Simulation summary

| Formula | Space group | Case | Functional | Remark | Cell volume per atom [Å³ per atom] | lab value |
|---|---|---|---|---|---|---|
| CuAl | Pmmn | +3.6% biaxial strain in the (010) plane | EAM (force field) | doubtful: it relaxed to a cell whose proportions differ from the given one's by over 8% | 15 | unstrained CuAl (C2/m): volume = 14.03 Å³/atom (diffraction) |
| SnCdO3 | C2/m | -1% biaxial strain in the (010) plane | PBE | - | 14 | - |
| PtNiGeSi | Pm | - | PBE | - | 15 | - |
| Ge4TeSe3 | R3m | at 2 GPa | PBEsol | - | 22 | - |
| CrNaOF3 | P21 | - | PBE+U | - | 14 | - |
| NiLiSSe | P3m1 | - | PET-OMat-S (machine-learned potential) | - | 16 | - |
| Hf3ZrO8 | C2/m | -2% biaxial strain in the (001) plane | LDA | - | 12 | - |
| MoCrN2 | P-3m1 | at 2 GPa | MACE-MPA-0 (machine-learned potential) | - | 9 | - |